orthorhombic In₂Ga₂NP₂As in #25 by PET-OMAD-S (machine-learned potential) => maximum phonon frequency at Γ (simulation cell) 492.1 cm^-1, ΔE_mix vs. Pmm2 In₄NP₂As and Pmm2 Ga₄NP₂As 41.62 meV/atom
rhombohedral Hf₅C₂Ge₂Sn in #160 by GGA-PBEsol => N(E) within ~0.2 eV of E_F 0.509 states/eV per atom
trigonal TiSnTaSe₆ in #156 by BEEF-vdW => V/N 25.8 A^3/atom
tetragonal V₆Zn₂C in #139 by DFT-LDA => V/N 12.0 A^3/atom
tetragonal SrCaSi₄ in #119 by DFT-LDA => heat of formation -0.44 eV atom⁻¹
cubic Na₃LaO₃ in #221 by r2SCAN0 => calculated E_g 3.21 eV
monoclinic SnClBr₃ in #9 by r2SCAN+D3(BJ) => lowest ω_opt(Γ) (< 0 if imaginary) 33.40 cm^-1
Cu2HfAs2 in P-3m1 by r2SCAN meta-GGA => V/N 16.9 A^3/atom
AgTlSnCl3F3 in P1 by r2SCAN meta-GGA => mean nearest-neighbor distance d_NN(Cl) 2.445 Å
Si in Ia-3 by SCC-DFTB (tight binding) (remark: without LO-TO splitting) => highest optical phonon frequency at Γ 461 cm^-1 [expt.: Si (Fd-3m): highest zone-centre phonon 521 cm⁻¹ (at room temperature, by Raman spectroscopy)]
hexagonal HgScAu₂Si₂ in #187, +4.5% equibiaxial strain in (0001), other strain components zero by r2SCAN meta-GGA => average nearest-neighbour interatomic distance 2.712 Å, minimum first-shell coordination distance d_min of Si 2.543 Å, d_max from Si to its first coordination shell 2.850 Å
PbSi9 in Imm2 by GGA-PBEsol => heat of formation 0.12 eV atom⁻¹